Simulation summary

NaTi₂O₄ [#44] by PBEsol+SOC → computed bandgap 0.0 eV
TaSn₃S₂Se₆ [#156], at 4.5 GPa by HSE06+D3(BJ) → computed bandgap 0.0 eV
Ba2AuAg3Ge4 [P-4m2], at 1.5 GPa by MS0 → computed bandgap 0.0 eV
copper germanium sulphide [#44], +1.5% biaxial strain in the (001) plane by HSE06 (remark: doubtful) → computed bandgap 0.6 eV; vs expt.: unstrained Cu2GeS3 (Cc): band gap = 1.59 eV (exciton photoluminescence)
ZnCuMo₂O₈ [#2] by r2SCAN0 → computed bandgap 4.3 eV
Na₂InBiI₆ [#146] by PBEsol → computed bandgap 1.3 eV
ordered Mg₀.₂₅Hg₀.₅Zn₀.₂₅Te [#160] by HSE06 → computed bandgap 0.0 eV
AlB2N2Sb [Imm2] by HSE06 (remark: doubtful: it relaxed to a cell whose proportions differ from the given one's by over 8%) → computed bandgap 0.0 eV
ScTlS₂ [#166] by PBEsol+SOC → computed bandgap 0.6 eV; vs expt.: ScTlS2 (P63/mmc): band gap = 1.51 eV (optical)
Ba2CdS3 [Pnma], +5.4% shear strain between [100] and [001] by PBEsol+D3(BJ) → computed bandgap 1.9 eV
delta′-niobium(III) nitride by LAK → computed bandgap 0.0 eV; vs expt.: NbN (δ, cubic, Fm-3m): band gap = 0 eV (a metal, no gap)
VRu₃ [#194], +1.8% shear strain between [0001] and [11-20] by MS1 → computed bandgap 0.0 eV
InSbTe₂ [#12], at 2 GPa by SCAN0 → computed bandgap 1.2 eV
ordered Ba₀.₅Ca₁.₅SnSb₂ [#5] by HSE06 → computed bandgap 0.0 eV
TiOsFeAl [#216], +2.4% biaxial strain in the (001) plane by HSE12s → computed bandgap 0.0 eV
MgCoCuZn [#47] by PBEsol+DMFT → computed bandgap 0.0 eV